[DFT (LDA)] Co3Ni in Pm-3m: lowest zone-centre optic mode frequency (negative when imaginary) = 193.4 1/cm
[DFT-PBEsol] Zn2Al3 in R-3m: N(E) within ~0.2 eV of EF = 0.345 states/eV per atom, Voigt–Reuss–Hill shear modulus = 26.57 GPa, VRH-averaged elastic modulus E = 72.18 GPa, stiffness matrix element C11 = 124.3 GPa, stiffness matrix element C12 = 65.03 GPa, stiffness matrix element C13 = 66.86 GPa
[LDA (VWN)] antiperovskite Co3InN: N(E) within ~0.2 eV of EF = 0.781 states/eV per atom, electron spin polarization in an energy window around EF = -28.43 %, maximum spin magnetic moment on a single atom = 0.799 μB
[DFT-PBEsol] GaAl4As3P2 in R3m, No. 160: calculated Eg = 1.3 eV
[vdW-DF-cx] NaLiMgSe2 in I-4m2, No. 119: electron band mass = 0.21 m_0
[HSEsol] LiGaSeS in I212121: calculated Eg = 3.7 eV
[PBEsol+D3] MgZn2SSe2 in I-4m2, No. 119: harmonic mean of the directional hole effective masses = 0.335 m_0
[MS-B86bl] MgSc2B6 in P6/mmm: calculated Eg = 0.0 eV
[SCAN+rVV10] SiSSe in Ima2, No. 46, under biaxial strain of +2% in the (010) plane (remark: doubtful: it relaxed to a cell whose proportions differ from the given one's by over 8%): strain energy per atom = 3.314 meV/atom, mean in-plane stress σ∥ (positive = tensile) = 1.053 GPa
[DFT-HSE06] HfZr2TiO8 in Pm, No. 6, under biaxial strain of +2% in the (001) plane: calculated Eg = 4.9 eV
[DFT-r2SCAN] GeSi7C2 in R3m, No. 160: a-axis length = 3.573 angstrom, c = 44.53 angstrom, ρ = 2.968 g/cc, ⟨dNN⟩ = 2.122 angstrom, shortest bond length from C to its first coordination sphere = 1.900 angstrom, maximum first-shell bond length around carbon = 2.152 angstrom
[DFT (LDA)] RbK2ScCl6 in R-3, No. 148 (remark: doubtful: it includes the strain energy of another functional's geometry): alloy formation enthalpy from the R-3 parent compounds K3ScCl6 and Rb3ScCl6 = 7.959 meV/atom
[DFT-r2SCAN] Ba2Sr3Pd in Immm, No. 71: ΔHf = -0.2 eV per atom
[DFT-r2SCAN] VB2 in R-3m, No. 166, +1.6% [0001] uniaxial strain, lateral dimensions fixed: lowest zone-centre optic mode frequency (negative when imaginary) = 273.1 1/cm
[DFT-HSE06] CsBiSTe in R3m, No. 160: calculated smallest direct gap = 2.025 eV, Voigt–Reuss–Hill shear modulus = 16.56 GPa, VRH-averaged elastic modulus E = 42.24 GPa, stiffness matrix element C11 = 54.43 GPa, stiffness matrix element C12 = 18.78 GPa, stiffness matrix element C13 = 19.95 GPa
[rev-vdW-DF2] TaPd5 in Cmmm, No. 65, under biaxial strain of +1.6% in the (010) plane: N(E) within ~0.2 eV of EF = 0.536 states/eV per atom
[DFT (LDA)] monoclinic ZrO2 in P21/c: calculated Eg = 3.6 eV; vs experiment: band gap = 5.83 eV (monoclinic, direct)
[PBE0] GaBNAs in P-6m2, No. 187, P = 0.5 GPa: calculated smallest direct gap = 1.191 eV
[DFT-r2SCAN] Rb6Au2IBr3 in C2, No. 5: low-frequency dielectric constant = 5
[DFT-HSE06] SrCO3 in R3m: calculated smallest direct gap = 6.467 eV, harmonic mean of the directional hole effective masses = 1.845 m_0, Voigt–Reuss–Hill shear modulus = 31.14 GPa, VRH-averaged elastic modulus E = 78.46 GPa, stiffness matrix element C11 = 142.4 GPa, stiffness matrix element C12 = 44.49 GPa; vs experiment: SrCO3 (strontianite (aragonite type), Pnma): shear modulus = 32 GPa (single crystal, 298 K, from single-crystal stiffnesses, Brillouin spectroscopy)
[DFT-PBEsol] Na2LiN9 in C2/m (remark: doubtful): electron band mass = 1.71 m_0
[SevenNet-0 (machine-learned potential)] BaSnF6 in R-3m, +2% uniaxial strain along [11-20], other dimensions held: strain energy per atom = 1.282 meV/atom, applied uniaxial stress (σ > 0 for tension) = 1.215 GPa
[PBE0-1/3] Ag2S3 in Fdd2: calculated smallest direct gap = 3.295 eV
[DFT (LDA)] InGaTe5 in I-4, No. 82 (remark: doubtful): electron band mass = 0.17 m_0
[PET-MAD-S 1.6 (machine-learned potential)] Nb4Cu3 in P6/mmm: average volume per atom = 15 A^3/atom
[DFT-r2SCAN] Ag2GeS2Te in Cmc2_1, No. 36, shear strain of +1.5% between the [010] and [001] directions (remark: without LO-TO splitting): maximum zone-center phonon frequency (no LO-TO splitting) = 393 1/cm
[DFT (LDA)] Sc2RuIn in P4/mmm, at 1 GPa: average volume per atom = 18 A^3/atom; vs experiment: Sc2RuIn (P4/mmm) at ambient pressure: volume = 19.23 Å³/atom (293 K, diffraction)
[HSE12s] TaNi in P4/nmm, No. 129, fixed TaPd cell: N(E) within ~0.2 eV of EF = 0.470 states/eV per atom, average Fermi velocity = 4.764 10⁵ m/s
[DFT-HSE06] KLaHgBr6 in P312, No. 149, P = 1 GPa (remark: without LO-TO splitting): maximum zone-center phonon frequency (no LO-TO splitting) = 166 1/cm
[DFT-PBEsol] Cs2ZnF5 in P4/mmm, No. 123, ε_biax = +2% in the (001) plane, all other strains zero (remark: without LO-TO splitting): maximum zone-center phonon frequency (no LO-TO splitting) = 448 1/cm
[DFT-r2SCAN] RuPt3 in Cmmm, No. 65: N(E) within ~0.2 eV of EF = 1.479 states/eV per atom, average Fermi velocity = 3.202 10⁵ m/s, intraband plasma frequency ωp (isotropic average) = 6.563 eV, (ρλ)_avg over directions = 5.093 10⁻¹⁶ Ω m²
[DFT-HSE06] Si3C in P-3m1, +1% uniaxial strain along [11-20]: calculated Eg = 0.0 eV